When Gd3NbO7 (space group C2221) is calculated with DFT (PBEsol), the lattice parameter along the a axis is 7.548 angstrom, the unit cell dimension b is 10.55 angstrom, the c lattice constant is 7.478 angstrom, the D$_{calc}$ is 7.546 g/cm³ and the average distance from each atom to its closest neighbor is 2.102 angstrom.

When HfNbSe$_2$Te$_2$ (space group C2/m) (+1% biaxial strain in the (100) plane) is calculated with r²SCAN+rVV10, the lattice parameter along the a axis is 14.59 angstrom, the unit cell dimension b is 3.726 angstrom, the c lattice constant is 6.520 angstrom, the D$_{calc}$ is 7.096 g/cm³, the average distance from each atom to its closest neighbor is 2.701 angstrom and the shortest Nb–neighbor distance in the first coordination shell is 2.638 angstrom.

When the cesium magnesium tin silicide Cs$_4$Mg$_2$SnSi (space group Amm2) is calculated with r2SCAN meta-GGA, the lattice parameter along the a axis is 6.819 angstrom, the unit cell dimension b is 11.99 angstrom, the c lattice constant is 8.855 angstrom, the D$_{calc}$ is 3.336 g/cm³ and the average distance from each atom to its closest neighbor is 3.309 angstrom.

Experiment gives Cu2CdGeTe4 (I-42m) a = 6.14 Å (tetragonal, XRD) and a density of 6.12 g/cm³ (stannite, 300 K, X-ray). We ran r2SCAN meta-GGA on Cu$_2$CdGeTe$_4$ (space group I$\bar{4}$2m) and found that its lattice parameter along the a axis is 6.183 angstrom, its c lattice constant is 12.00 angstrom, its D$_{calc}$ is 5.955 g/cm³, its average distance from each atom to its closest neighbor is 2.614 angstrom, its shortest Cd–neighbor distance in the first coordination shell is 2.841 angstrom and its d$_{max}$ from Cd to its first coordination shell is 2.841 angstrom.

In the lab, C6H8B2O4 (P-1) shows a = 4.989, b = 5.305, c = 7.368 Å (293 K, X-ray diffraction, on the paper's own axes). When C$_6$H$_8$B$_2$O$_4$ (space group P$\bar{1}$) is calculated with rVV10, the lattice parameter along the a axis is 4.939 angstrom, the unit cell dimension b is 5.224 angstrom, the c lattice constant is 7.274 angstrom, the D$_{calc}$ is 1.553 g/cm³ and the average distance from each atom to its closest neighbor is 1.113 angstrom.

We ran r2SCAN meta-GGA on the lanthanum ruthenium manganese silicide LaRuMnSi$_2$ (space group I$\bar{4}$m2) and found that its lattice parameter along the a axis is 4.097 angstrom, its c lattice constant is 10.57 angstrom, its D$_{calc}$ is 6.570 g/cm³ and its average distance from each atom to its closest neighbor is 2.580 angstrom.

We ran DFT (PBEsol) on PbSnSTe (space group P2$_1$/m) and found that its lattice parameter along the a axis is 7.415 angstrom, its unit cell dimension b is 4.303 angstrom, its c lattice constant is 7.473 angstrom, its D$_{calc}$ is 7.178 g/cm³, its average distance from each atom to its closest neighbor is 2.948 angstrom and its β angle of the conventional unit cell is 109.6 °.

When unstrained HfSe2 (CdI2 type, P-3m1) is measured, a = 3.748 Å. When unstrained HfSe2 (P-3m1) is measured, the density is 7.46 g/cm³. When 1T-hafnium diselenide (+1.5% uniaxial strain along [0001]) is calculated with HSE06+D3, the lattice parameter along the a axis is 3.734 angstrom, the c lattice constant is 6.427 angstrom, the D$_{calc}$ is 7.197 g/cm³, the average distance from each atom to its closest neighbor is 2.660 angstrom, the shortest Se–neighbor distance in the first coordination shell is 2.660 angstrom and the d$_{max}$ from Se to its first coordination shell is 2.660 angstrom.

When ZrSnSe4 (space group Imm2) is calculated with r²SCAN+rVV10, the lattice parameter along the a axis is 3.804 angstrom, the unit cell dimension b is 5.617 angstrom, the c lattice constant is 14.91 angstrom, the D$_{calc}$ is 5.480 g/cm³ and the average distance from each atom to its closest neighbor is 2.594 angstrom.

We ran rev-vdW-DF2 on AsSeCl (space group P2$_1$/m) and found that its lattice parameter along the a axis is 6.064 angstrom, its unit cell dimension b is 3.735 angstrom, its c lattice constant is 6.490 angstrom, its D$_{calc}$ is 4.278 g/cm³, its average distance from each atom to its closest neighbor is 2.616 angstrom and its β angle of the conventional unit cell is 91.00 °.

When the zirconium platinum germanide ZrPtGe$_2$ (space group P4/nmm) (at 2 GPa) is calculated with r2SCAN meta-GGA, the lattice parameter along the a axis is 3.866 angstrom, the c lattice constant is 9.170 angstrom, the D$_{calc}$ is 10.46 g/cm³, the average distance from each atom to its closest neighbor is 2.690 angstrom, the shortest Zr–neighbor distance in the first coordination shell is 2.818 angstrom and the d$_{max}$ from Zr to its first coordination shell is 3.103 angstrom.

Experiment gives CClN (Pmmn) a = 3.977, b = 5.684, c = 5.74 Å (diffraction, on the paper's own axes). When CClN (space group Pmmn) is calculated with HSE06+D3, the lattice parameter along the a axis is 3.986 angstrom, the unit cell dimension b is 5.705 angstrom, the c lattice constant is 5.675 angstrom, the D$_{calc}$ is 1.582 g/cm³, the average distance from each atom to its closest neighbor is 1.306 angstrom and the shortest N–neighbor distance in the first coordination shell is 1.157 angstrom.

When intermetallic Ru$_9$Co (space group P$\bar{6}$m2) is calculated with DFT (PBEsol), the lattice parameter along the a axis is 2.680 angstrom, the c lattice constant is 20.98 angstrom, the D$_{calc}$ is 12.32 g/cm³ and the average distance from each atom to its closest neighbor is 2.597 angstrom.

We ran r2SCAN meta-GGA on TiZrCN (space group P4/mmm) and found that its lattice parameter along the a axis is 3.158 angstrom, its c lattice constant is 4.522 angstrom, its D$_{calc}$ is 6.079 g/cm³ and its average distance from each atom to its closest neighbor is 2.233 angstrom.

When Hf$_4$BP$_3$ (space group Pm$\bar{3}$m) (at 1.5 GPa) is calculated with r2SCAN meta-GGA, the lattice parameter along the a axis is 5.116 angstrom, the D$_{calc}$ is 10.14 g/cm³, the average distance from each atom to its closest neighbor is 2.558 angstrom, the shortest P–neighbor distance in the first coordination shell is 2.558 angstrom, the d$_{max}$ from P to its first coordination shell is 2.558 angstrom and the volume strain ε$_V$ is -0.913 %.

When intermetallic CoPd$_5$ (space group R32) is calculated with DFT (PBEsol), the lattice parameter along the a axis is 4.693 angstrom, the c lattice constant is 13.34 angstrom, the D$_{calc}$ is 11.57 g/cm³, the average distance from each atom to its closest neighbor is 2.702 angstrom, the shortest Co–neighbor distance in the first coordination shell is 2.709 angstrom and the d$_{max}$ from Co to its first coordination shell is 2.714 angstrom.

We ran r²SCAN+D3(BJ) on SnPt$_3$S$_4$Se$_4$ (space group P3m1) and found that its lattice parameter along the a axis is 3.661 angstrom, its c lattice constant is 21.80 angstrom, its D$_{calc}$ is 7.536 g/cm³, its average distance from each atom to its closest neighbor is 2.495 angstrom, its shortest S–neighbor distance in the first coordination shell is 2.412 angstrom and its d$_{max}$ from S to its first coordination shell is 2.572 angstrom.

We ran r2SCAN meta-GGA on intermetallic Pd$_5$Zn$_3$ (space group Cmmm) (+3% biaxial strain in the (010) plane) and found that its lattice parameter along the a axis is 7.054 angstrom, its unit cell dimension b is 7.925 angstrom, its c lattice constant is 4.195 angstrom, its D$_{calc}$ is 10.31 g/cm³, its average distance from each atom to its closest neighbor is 2.636 angstrom and its shortest Pd–neighbor distance in the first coordination shell is 2.604 angstrom.

We ran r2SCAN meta-GGA on the iron aluminum germanide Fe$_6$AlGe (space group P4/mmm) and found that its lattice parameter along the a axis is 3.649 angstrom, its c lattice constant is 7.301 angstrom, its D$_{calc}$ is 7.424 g/cm³ and its average distance from each atom to its closest neighbor is 2.580 angstrom.

When the strontium titanium vanadium oxide SrTiV$_2$O$_8$ (space group P$\bar{3}$m1) is calculated with HSE06 hybrid DFT, the lattice parameter along the a axis is 5.488 angstrom, the c lattice constant is 6.730 angstrom, the D$_{calc}$ is 3.456 g/cm³, the average distance from each atom to its closest neighbor is 1.786 angstrom, the shortest V–neighbor distance in the first coordination shell is 1.625 angstrom and the d$_{max}$ from V to its first coordination shell is 1.723 angstrom.

We ran HSE06+D3 on C$_2$H$_6$Cd (space group P2$_1$/c) and found that its lattice parameter along the a axis is 7.386 angstrom, its unit cell dimension b is 7.653 angstrom, its D$_{calc}$ is 2.421 g/cm³, its average distance from each atom to its closest neighbor is 1.208 angstrom and its β angle of the conventional unit cell is 119.2 °.

We ran r2SCAN meta-GGA on intermetallic Rh$_3$Pt$_4$ (space group Immm) (at 2 GPa) and found that its lattice parameter along the a axis is 2.742 angstrom, its unit cell dimension b is 3.868 angstrom, its c lattice constant is 19.21 angstrom, its D$_{calc}$ is 17.75 g/cm³, its average distance from each atom to its closest neighbor is 2.726 angstrom and its shortest Rh–neighbor distance in the first coordination shell is 2.719 angstrom.

When the manganese palladium platinum oxide MnPdPtO$_6$ (space group P$\bar{3}$1c) (spins alternating (0001) planes) is calculated with r²SCAN+rVV10, the lattice parameter along the a axis is 5.225 angstrom, the c lattice constant is 8.414 angstrom, the D$_{calc}$ is 7.554 g/cm³ and the average distance from each atom to its closest neighbor is 1.947 angstrom.

When Fe5CoNi2 (space group I4/mmm) (+2% biaxial strain in the (001) plane) is calculated with DFT (PBEsol), the lattice parameter along the a axis is 3.509 angstrom, the c lattice constant is 14.43 angstrom, the D$_{calc}$ is 8.518 g/cm³, the average distance from each atom to its closest neighbor is 2.480 angstrom, the shortest Ni–neighbor distance in the first coordination shell is 2.479 angstrom and the d$_{max}$ from Ni to its first coordination shell is 2.481 angstrom.

Measurements on unstrained Cs2PtI6 (Fm-3m) find a = 11.158 Å (diffraction). When Cs2PtI6 (space group Fm-3m) (+0.75% biaxial strain in the (111) plane) is calculated with r2SCAN meta-GGA, the lattice parameter along the a axis is 11.61 angstrom, the D$_{calc}$ is 5.187 g/cm³, the average distance from each atom to its closest neighbor is 3.010 angstrom, the shortest Pt–neighbor distance in the first coordination shell is 2.701 angstrom, the d$_{max}$ from Pt to its first coordination shell is 2.701 angstrom and the out-of-plane strain normal to (111) is -0.394 %.

When the lanthanum gold oxide LaAuO$_2$ (space group Pnnm) is calculated with HSE06 hybrid DFT, the lattice parameter along the a axis is 5.574 angstrom, the unit cell dimension b is 6.451 angstrom, the c lattice constant is 3.809 angstrom, the D$_{calc}$ is 8.919 g/cm³, the average distance from each atom to its closest neighbor is 2.115 angstrom and the shortest Au–neighbor distance in the first coordination shell is 2.000 angstrom.

We ran DFT (PBEsol) on Hf$_2$Ti$_3$CN$_4$ (space group I4mm) (-3% biaxial strain in the (110) plane) and found that its lattice parameter along the a axis is 3.057 angstrom, its c lattice constant is 21.18 angstrom, its D$_{calc}$ is 9.547 g/cm³, its average distance from each atom to its closest neighbor is 2.057 angstrom, its shortest C–neighbor distance in the first coordination shell is 2.032 angstrom and its d$_{max}$ from C to its first coordination shell is 2.208 angstrom.

We ran r2SCAN meta-GGA on intermetallic LuGa$_2$Al$_2$ (space group I4/mmm) (+1% biaxial strain in the (001) plane) and found that its lattice parameter along the a axis is 4.099 angstrom, its D$_{calc}$ is 6.603 g/cm³, its average distance from each atom to its closest neighbor is 2.618 angstrom, its shortest Ga–neighbor distance in the first coordination shell is 2.404 angstrom, its d$_{max}$ from Ga to its first coordination shell is 2.573 angstrom and its out-of-plane strain normal to (001) is -0.816 %.

We ran rVV10 on Sn2VMo2Se10 (space group P-3m1) and found that its lattice parameter along the a axis is 3.654 angstrom, its c lattice constant is 30.53 angstrom, its D$_{calc}$ is 5.975 g/cm³ and its average distance from each atom to its closest neighbor is 2.649 angstrom.

We ran HSE06 hybrid DFT on K$_3$Na$_2$AuO$_2$Te (space group P$\bar{4}$m2) (+1% biaxial strain in the (001) plane) and found that its lattice parameter along the a axis is 5.186 angstrom, its c lattice constant is 9.174 angstrom, its D$_{calc}$ is 3.498 g/cm³, its average distance from each atom to its closest neighbor is 2.492 angstrom, its shortest O–neighbor distance in the first coordination shell is 1.994 angstrom and its d$_{max}$ from O to its first coordination shell is 1.994 angstrom.

In experiments on C8H8Br4 (P21/c), a = 6.603 Å (173 K, X-ray diffraction, on the paper's own axes). We ran r²SCAN+D3(BJ) on C$_8$H$_8$Br$_4$ (space group P2$_1$/c) (at 2 GPa) and found that its lattice parameter along the a axis is 6.316 angstrom, its unit cell dimension b is 11.94 angstrom, its c lattice constant is 7.786 angstrom, its D$_{calc}$ is 3.003 g/cm³, its average distance from each atom to its closest neighbor is 1.298 angstrom and its shortest C–neighbor distance in the first coordination shell is 1.086 angstrom.

We ran r2SCAN meta-GGA on Hg3Zn3Se4Te2 (space group P3m1) (-4.5% uniaxial strain along [0001]) and found that its lattice parameter along the a axis is 4.355 angstrom, its c lattice constant is 20.10 angstrom, its D$_{calc}$ is 6.885 g/cm³, its average distance from each atom to its closest neighbor is 2.527 angstrom, its shortest Te–neighbor distance in the first coordination shell is 2.630 angstrom and its d$_{max}$ from Te to its first coordination shell is 2.775 angstrom.